Simulation summary

BaPbTi2O6 (Amm2) by GGA-PBEsol -> maximum distance from Ba to its first-shell neighbors 2.922 angstrom
RuCuAl4 (P4/mmm) by PET-OMat-S (machine-learned potential) -> min. optical phonon freq. at Γ (imag. as negative) 109.8 cm⁻¹
CrN (P-6m2), +2.4% biaxial strain in the (11-20) plane by AM05 -> cell volume per atom 8.1 Å3/atom; vs experiment: unstrained CrN (Fm-3m): volume = 8.92 Å³/atom (diffraction)
B2 AlIr by BLYP -> cell volume per atom 14.3 Å3/atom
SiO$_2$ (silicon dioxide) (Fd$\bar{3}$m, No. 227) by PET-OMAD-S+D3(BJ) (machine-learned potential) -> cell volume per atom 17.0 Å3/atom; vs experiment: volume = 15.04 Å³/atom (diffraction)
InGaZnO$_4$ (IGZO) (R3m, No. 160), +1.5% biaxial strain in the (0001) plane by GGA-PBE -> cell volume per atom 12.3 Å3/atom
MgZn5O6 (P-3m1) by WC -> harmonic mean of the directional hole effective masses 1.077 m_0
C$_8$HfSi$_7$ (P3m1, No. 156) by GFN1-xTB (tight binding) -> min. optical phonon freq. at Γ (imag. as negative) 35.30 cm⁻¹
ordered Hf$_{0.5}$Ti$_{0.5}$N (P$\bar{6}$m2, No. 187) by GGA-PBE (remark: without LO-TO splitting) -> highest-frequency Γ mode without LO–TO splitting 666 cm⁻¹
GaO$_3$Sc (P3m1, No. 156) by GGA-PBEsol -> conduction-band effective mass 0.38 m_0
C$_3$Ge$_2$Si$_5$ (I$\bar{4}$m2, No. 119), +1.6% biaxial strain in the (001) plane, other dimensions held by GGA-PBEsol -> calculated band gap E$_g$ 0.00 eV
BaLa$_3$SSb$_3$ (P$\bar{6}$m2, No. 187) by GGA-PBE -> cell parameter a 5.515 angstrom, lattice constant c 12.18 angstrom, crystal density 4.926 g/cm3, nearest-neighbor distance averaged over all atoms 3.060 angstrom, shortest S–neighbor distance in the first coordination shell 2.851 angstrom, maximum distance from S to its first-shell neighbors 3.184 angstrom
B$_2$NP (R3m, No. 160), +0.8% biaxial strain in the (11-20) plane by GGA-PBEsol -> cell volume per atom 8.8 Å3/atom
MnO2 (P42nm), +2% biaxial strain in the (001) plane, other dimensions held by GGA-PBE -> conduction-band effective mass 1.37 m_0
Ge$_2$PdW (P2$_1$, No. 4) by PET-OMat-S (machine-learned potential) -> heat of formation -0.07 eV/atom
AsBrW (P6$_3$mc, No. 186) by optB86b-vdW -> cell volume per atom 20.4 Å3/atom